First-principles data

In4B4N4AsP3 [P3m1, trigonal] by PET-OMat-S (machine-learned potential) => shear modulus (Hill average) 70.23 GPa, Young's modulus (Hill average) 175.9 GPa, elastic constant C11 219.7 GPa, elastic constant C12 62.77 GPa, elastic constant C13 48.34 GPa, elastic constant C33 317.4 GPa
2H-TaS2 [P63/mmc, hexagonal], atomically thin sheet, 5-layer by DFT-PBE => work function 6.0 eV; vs measured: TaS2 (P63/mmc): work function = 5.6 eV
HgSbS3 [P-1, triclinic] by HSE06@PBE => calculated smallest direct gap 1.684 eV
MoWS2Se2 [Cm, monoclinic], substitutional tellurium on the sulfur site (next to 1 Mo and 2 W), 1/12 substitution by r²SCAN+D3(BJ) => lattice constant a 13.00 Å, lattice constant b 3.249 Å, lattice constant c 5.628 Å, mean distance from the doped site to its 3 nearest neighbours 2.694 Å, change in volume per atom 2.580 %
In2MgSe4 [R-3m, rhombohedral], atomically thin sheet, thickness 1 layer by rev-vdW-DF2 => calculated smallest direct gap 0.707 eV
AlGaAg2S4 [I-4, tetragonal], neutral antisite silver on the sulfur sublattice, periodic cell with 32 atoms by DFT-PBEsol => net spin moment of the cell 0.980 μB, largest spin moment on one atom 0.084 μB
CoAl2 [P-3m1], (11-20) surface, 6.9 Å film by DFT (r2SCAN) (remark: doubtful: it includes the strain energy of another functional's geometry) => surface energy 1.6 J/m2
PbSnI6 [R3], sheet, 2 layers by HSE06@PBE => calculated band gap 1.5 eV
SnNa3 [I4/mmm, tetragonal], (100) surface plane, 4.8 Å thick layer by DFT-PBEsol => work function 2.7 eV
TiGe2O6 [C2, monoclinic] by LAK (remark: doubtful: it includes the strain energy of another functional's geometry) => energy of formation -2.3 eV/atom
NbTaAsP [Imm2, orthorhombic], (010) surface plane, 5.1 Å thick layer by MACE-MPA-0 (machine-learned potential) => surface energy 2.2 J/m2
GaBAs2 [P3m1, trigonal], (11-20) surface plane, 9.3 Å thick layer by DFT-PBE => mean distance to the nearest neighbour 2.203 Å, distance between the film's outermost nuclei 8.727 Å, shortest distance between two atoms 1.985 Å
FeB-type LaSi, (010) surface plane, 4.0 Å thick layer by WC => calculated band gap 0.2 eV; vs measured: bulk LaSi (Pnma): band gap = 0 eV (metallic, no gap)
AsPV2O8 [Amm2, orthorhombic] by revTPSS (remark: doubtful: it includes the strain energy of another functional's geometry) => energy of formation -1.9 eV/atom
Pd5PtGe3 [Amm2], (010) surface, 17.3 Å film by vdW-DF-cx (remark: doubtful: it includes the strain energy of another functional's geometry) => surface energy 1.7 J/m2
alpha-WO3 [P4/ncc, tetragonal] by DFT-PBE => volume 14 Å³/atom; vs measured: volume = 13.74 Å³/atom (diffraction)
TiCs2Cl3Br3 [R3m, rhombohedral], (11-20) surface plane, 3.7 Å thick layer by DFT-PBEsol => calculated smallest direct gap 2.010 eV
TiHfO4 [I41md, tetragonal], (110) surface plane, 4.7 Å thick layer by HSEsol => calculated smallest direct gap 5.503 eV
Al3GaSb4 [R3m, rhombohedral], (11-20) surface plane, 10.9 Å thick layer by DFT-PBEsol => electron affinity 4.3 eV
AlGa5N4P2 [P3m1, trigonal], neutral gallium-site vacancy (site 2 of 5), 36-atom cell, μi = μi(pure element) by DFT-PBE => defect formation energy 3.3 eV
Ga4PAs2Sb [Cm, monoclinic], (010) surface plane, 8.2 Å thick layer by DFT (r2SCAN) => ionization energy 5.2 eV
WNbTa2C4 [P3m1, trigonal], substitutional bismuth on the tantalum site (site 2 of 2), 1/8 substitution by DFT-PBEsol => lattice constant a 3.129 Å, lattice constant c 10.68 Å, mean distance from the doped site to its 6 nearest neighbours 2.388 Å, change in volume per atom 2.866 %
L12 Cu3Pt, (111) surface plane, 8.6 Å thick layer by DFT-PBE => mean distance to the nearest neighbour 2.605 Å, distance between the film's outermost nuclei 6.436 Å, shortest distance between two atoms 2.597 Å
Nb2PdSe6, atomically thin sheet by PW91 => work function 5.2 eV
VTiC2 [P4/mmm, tetragonal], (110) surface plane, 16.8 Å thick layer by DFT (r2SCAN) => surface energy 1.4 J/m2
PbGe [F-43m, cubic], (110) surface plane, 6.8 Å thick layer by DFT (r2SCAN) => density of states within about 0.2 eV of the Fermi level 0.376 states/eV per atom
ferroselite (FeSe2), neutral iron-site vacancy, supercell of 24 atoms, under iron-rich conditions by optB86b-vdW (remark: doubtful: it includes the strain energy of another functional's geometry) => defect formation energy 1.9 eV
Pt4TeS3Se4 [P3] by DFT-PBEsol => lattice constant a 7.437 Å, lattice constant c 4.921 Å
Bi3SbSeSTe4, atomically thin sheet by LAK (remark: doubtful) => ionization energy 5.3 eV
CrWO4 [P-421m, tetragonal], neutral lithium interstitial, periodic cell with 24 atoms by DFT (r2SCAN) => net spin moment of the cell 0.901 μB, largest spin moment on one atom 2.199 μB
GaBSb2 [P3m1, trigonal], (11-20) surface plane, 4.0 Å thick layer by DFT-PBEsol => calculated smallest direct gap 0.939 eV
zinc-blende InP [F-43m, cubic], substitutional germanium on the indium site, 1/27 substitution by RPBE (remark: doubtful: it includes the strain energy of another functional's geometry) => substitution energy 1.0 eV